{"compound": "rhombohedral scandium bismuth iron oxide ScBiFe2O6", "space_group": "R3, No. 146", "method": "GGA-PBEsol", "ΔHf [eV atom⁻¹]": -1.8}
{"compound": "cubic hafnium niobium carbide HfNbC2", "space_group": "Fd-3m, No. 227", "method": "GGA-PBE", "ΔHf [eV atom⁻¹]": -0.8}
{"compound": "RuPdNi2Si2Ge2", "space_group": "Pm", "method": "r²SCAN", "ΔHf [eV atom⁻¹]": -0.4}
{"compound": "PbTiO2Se", "space_group": "Pmm2", "method": "GGA-PBEsol", "ΔHf [eV atom⁻¹]": -1.7}
{"compound": "BaCuGaH6", "space_group": "F-43m", "method": "GGA-PBE", "ΔHf [eV atom⁻¹]": 0.0}
{"compound": "tetragonal lutetium scandium aluminum oxide LuScAl2O6", "space_group": "I-42m, No. 121", "method": "r²SCAN", "ΔHf [eV atom⁻¹]": -3.5}
{"compound": "PX-phase PTO", "method": "SCAN", "remark": "doubtful: it includes the strain energy of another functional's geometry", "ΔHf [eV atom⁻¹]": -2.6, "lab value": "PbTiO3 (P4mm): formation enthalpy -1191 kJ/mol (single crystal, 298 K, Knudsen effusion mass spectrometry with DSC heat capacities)"}
{"compound": "V9CoB6", "space_group": "I4/m", "method": "GGA-PBE", "ΔHf [eV atom⁻¹]": -0.6}
{"compound": "monoclinic zirconium lead silicide Zr2PbSi3", "space_group": "C2/m, No. 12", "method": "rSCAN", "remark": "doubtful: it includes the strain energy of another functional's geometry", "ΔHf [eV atom⁻¹]": -0.5}
{"compound": "cubic indium aluminum antimonide InAlSb2", "space_group": "F-43m, No. 216", "method": "GGA-PBE", "ΔHf [eV atom⁻¹]": -0.1}
{"compound": "rhombohedral copper indium sulfide", "space_group": "R3m, No. 160", "method": "GGA-PBEsol", "ΔHf [eV atom⁻¹]": -0.5, "lab value": "CuInS2 (I-42d): formation enthalpy -221.7 kJ/mol"}
{"compound": "cubic V2FeNi3Ga2 intermetallic", "space_group": "Pn-3m, No. 224", "method": "GGA-PBE", "ΔHf [eV atom⁻¹]": -0.3}
{"compound": "tetragonal barium titanium lead oxide Ba2TiPbO6", "space_group": "P4/mmm, No. 123", "method": "BLYP", "ΔHf [eV atom⁻¹]": -2.5}
{"compound": "monoclinic NbSiCSn", "space_group": "Cm, No. 8", "method": "GGA-PBEsol", "ΔHf [eV atom⁻¹]": 0.4}
{"compound": "rhombohedral rhenium lithium chloride ReLi2Cl6", "space_group": "R-3, No. 148", "method": "GGA-PBEsol", "remark": "not the ground state; doubtful: it includes the strain energy of another functional's geometry", "ΔHf [eV atom⁻¹]": -1.2}
{"compound": "orthorhombic InAl2P2As", "space_group": "Imm2, No. 44", "method": "PET-OMat-S (machine-learned potential)", "ΔHf [eV atom⁻¹]": -0.5}